First-principles data

compound  symmetry  case  theory  remark  result  experimental value
Pb5GeO8  P-1, No. 2  +1% biaxial strain in the (001) plane  rev-vdW-DF2  doubtful  directionally averaged hole effective mass (harmonic mean) 1.790 m_0  -
HfSn2SiO8  Pmm2, No. 25  -  GGA-PBEsol  -  directionally averaged hole effective mass (harmonic mean) 1.929 m_0; energy relative to the Immm ordering 19.03 meV/atom  -
Mg2HgS2Te  I-4m2, No. 119  -  r²SCAN  -  directionally averaged hole effective mass (harmonic mean) 0.731 m_0  -
LuWN3  R3c, No. 161  -  GGA-PBEsol  doubtful  directionally averaged hole effective mass (harmonic mean) 0.776 m_0  -
MnC18N5H16O4  P-1, No. 2  +4.5% uniaxial strain along [001], other dimensions held  r²SCAN  doubtful  directionally averaged hole effective mass (harmonic mean) 1.455 m_0  -
CsRbPdSi2  P3m1, No. 156  -  vdW-DF-C09  -  directionally averaged hole effective mass (harmonic mean) 0.697 m_0; Hill-averaged shear modulus G_H 7.18 GPa; VRH-averaged elastic modulus E 19.38 GPa; C11 20.83 GPa; C12 15.06 GPa  -
CdMnSe2  Cm, No. 8  -  r²SCAN  doubtful  directionally averaged hole effective mass (harmonic mean) 0.433 m_0  -
C4H9PO4S  Pc, No. 7  -  r2SCAN+D3(BJ)  -  directionally averaged hole effective mass (harmonic mean) 1.767 m_0  -
BeMg3S2Se2  R3m, No. 160  -0.75% biaxial strain in the (10-10) plane  TASK  -  directionally averaged hole effective mass (harmonic mean) 0.744 m_0  -
GaAlN2  Cm  +1.5% biaxial strain in the (100) plane, other dimensions held  GGA-PBEsol  -  directionally averaged hole effective mass (harmonic mean) 0.525 m_0; strain energy per atom 7.145 meV/atom; average in-plane normal stress (+ tensile, − compressive) 6.908 GPa  -
ordered Cd0.2Zn0.8Se0.6Te0.4  Cm, No. 8  -  LDA  doubtful  directionally averaged hole effective mass (harmonic mean) 0.161 m_0  -
triclinic tetrathiafulvalene (C6H4S4)  -  at 1 GPa  rVV10  -  directionally averaged hole effective mass (harmonic mean) 2.171 m_0  -
FePb2C6P6  P-3, No. 147  -  LDA  doubtful  directionally averaged hole effective mass (harmonic mean) 0.730 m_0  -
C28H12F4N4O2S2  P-1, No. 2  at 4 GPa  HSE06+D3(BJ)  doubtful  directionally averaged hole effective mass (harmonic mean) 0.882 m_0  -
C4H4FN3O  P21/c, No. 14  -  LDA  -  directionally averaged hole effective mass (harmonic mean) 3.106 m_0  -
Pb3Be3S2Se4  Cm, No. 8  +0.75% uniaxial strain along [010]  r²SCAN  -  directionally averaged hole effective mass (harmonic mean) 0.620 m_0; median ħω of optical transitions 4.829 eV; strain energy per atom 0.266 meV/atom; σ (uniaxial, tension positive) 0.484 GPa  -
Ba2LaSbO6  Fm-3m, No. 225  -  GGA-PBEsol  doubtful  directionally averaged hole effective mass (harmonic mean) 1.651 m_0  -
GeBr4  I-42m, No. 121  at 6 GPa  LDA  -  directionally averaged hole effective mass (harmonic mean) 0.964 m_0  -
ordered KTa0.25Nb0.75N2  P-4, No. 81  -  r²SCAN  -  directionally averaged hole effective mass (harmonic mean) 0.993 m_0; median ħω of optical transitions 5.344 eV  -
Ga2Al2NAs3  P-4m2, No. 115  -  GGA-PBEsol  -  directionally averaged hole effective mass (harmonic mean) 0.143 m_0  -
CdI2-type SiS2  -  +6.75% shear strain between [0001] and [11-20]  rev-vdW-DF2  doubtful  directionally averaged hole effective mass (harmonic mean) 0.642 m_0  -
Pb2Sn2MgTe5  R3m  -  r²SCAN  -  directionally averaged hole effective mass (harmonic mean) 0.106 m_0  -
Rb2LaInO4  P2/m, No. 10  on the lattice of Rb2LaYO4  mBEEF  -  directionally averaged hole effective mass (harmonic mean) 1.763 m_0  -
SnReF6  R-3, No. 148  on the lattice of PbReF6  r²SCAN  -  directionally averaged hole effective mass (harmonic mean) 2.790 m_0; highest spin magnetic moment among all atomic sites 2.425 μ_B  -
InSbS3  P3m1, No. 156  on the lattice of InSbSe3  r2SCAN+D3(BJ)  -  directionally averaged hole effective mass (harmonic mean) 0.793 m_0  -
ZnP2  Pna21, No. 33  at 20 GPa  GGA-PBEsol  -  directionally averaged hole effective mass (harmonic mean) 0.338 m_0  ZnP2 (P21/c) at ambient pressure: hole mass = 4.27 m_e (along a, exciton reflectivity and transmission spectra)
CaLaAuSSe2  Cmcm  at 8 GPa  GGA-PBEsol  -  directionally averaged hole effective mass (harmonic mean) 0.480 m_0  -
Cu2AlBS4  Aem2, No. 39  -  GGA-PBEsol  doubtful  directionally averaged hole effective mass (harmonic mean) 0.777 m_0  -
Cu3AgNb4O12  P1, No. 1  at 7.5 GPa  rMS-RPBEl  -  directionally averaged hole effective mass (harmonic mean) 2.370 m_0  -
Ta2O5  C2/m, No. 12  -2.25% biaxial strain in the (010) plane, other dimensions held  LAK  -  directionally averaged hole effective mass (harmonic mean) 1.297 m_0  -
BeP2  P21/c  at 10 GPa  mBJ  -  directionally averaged hole effective mass (harmonic mean) 0.464 m_0  -
C6ClI2N3O6  C2, No. 5  -  r2SCAN+D3(BJ)  doubtful  directionally averaged hole effective mass (harmonic mean) 3.057 m_0  -